Mg2Ti5C3 (space group R-3m) | PBEsol | V/N 14 Å³/atom
cubic Hf3SiO8 (space group P-43m, no. 215) | r²SCAN | V/N 10 Å³/atom
cubic MgCd3S4 (space group P-43m, no. 215) | r²SCAN+rVV10 | V/N 24 Å³/atom
chalcopyrite-type LiPN2 | HSE06 | V/N 9 Å³/atom; vs measured: volume = 9.31 Å³/atom (diffraction)